{"compound": "monoclinic C2GeSi", "space_group": "C2/m, No. 12", "system": "under an applied pressure of 6 GPa", "method": "GFN1-xTB (tight binding)", "calculated band gap [eV]": 0.00}
{"compound": "hexagonal TiSiC2", "space_group": "P63mc, No. 186", "method": "DFT-PBE", "calculated band gap [eV]": 1.00}
{"compound": "monoclinic In2Ga3Al3N8", "space_group": "Pm, No. 6", "system": "sheared by +1.12% between the [001] and [010] axes", "method": "HSE06@PBE", "calculated band gap [eV]": 2.10}
{"compound": "Sn5MgO6", "space_group": "P4mm", "system": "+2.25% biaxial strain in the (001) plane, other dimensions held", "method": "HSE06@PBE", "calculated band gap [eV]": 1.36}
{"compound": "2H-CuInO2", "space_group": "P63/mmc", "method": "GW (G0W0 from PBE)", "calculated band gap [eV]": 1.51}
{"compound": "rhombohedral Si5P6O25", "space_group": "R-3, No. 148", "system": "+3.6% equibiaxial strain in (0001)", "method": "HSE06@PBE", "calculated band gap [eV]": 7.23}
{"compound": "monoclinic BST 50/50", "space_group": "Pm, No. 6", "system": "under an applied pressure of 4 GPa", "experimental value": "Ba0.5Sr0.5TiO3 (alloy, Pm-3m): optical gap 3.2 eV (film, spin-coated at 8000 rpm on Si(100), annealed 850 C, reflectance Tauc plot)", "method": "GW (G0W0 from PBE)", "calculated band gap [eV]": 3.58}
{"compound": "tetragonal Al2MnNi", "space_group": "P4/mmm, No. 123", "system": "-4.5% equibiaxial strain in (100)", "method": "DFT-PBE", "calculated band gap [eV]": 0.00}
{"compound": "CrCo2Al", "space_group": "Fm-3m", "system": "+1.5% biaxial strain in the (111) plane, other dimensions held", "experimental value": "unstrained CrCo2Al (L2_1, Fm-3m): band gap 0 eV (metallic, no gap)", "method": "DFT (LDA)", "calculated band gap [eV]": 0.00}
{"compound": "trigonal GaAl2SbAs2", "space_group": "P3m1, No. 156", "method": "DFT-PBE", "calculated band gap [eV]": 0.00}
{"compound": "trigonal YLuAl2O6", "space_group": "P-3m1, No. 164", "system": "+2% equibiaxial strain in (0001)", "method": "HSE06@PBE", "calculated band gap [eV]": 5.23}
{"compound": "3R-moly disulfide", "method": "r²SCANh", "calculated band gap [eV]": 1.36}
{"compound": "monoclinic SnGe3O8", "space_group": "C2/m, No. 12", "system": "lattice fixed to that of SnSi3O8", "method": "DFT (LDA)", "calculated band gap [eV]": 3.55}
{"compound": "trigonal Bi2PSe3", "space_group": "P3m1, No. 156", "method": "DFT-PBE", "calculated band gap [eV]": 0.00}
{"compound": "cubic perovskite lead hafnium oxide", "system": "under an applied pressure of 3 GPa", "experimental value": "PbHfO3 (perovskite, Pbam) at ambient pressure: band gap 3.4 eV (optical measurement)", "method": "DFT-PBE", "calculated band gap [eV]": 2.45}
{"compound": "Cd2SeTe", "space_group": "R3m", "system": "+3% biaxial strain in the (0001) plane", "method": "GW (G0W0 from PBE)", "calculated band gap [eV]": 0.80}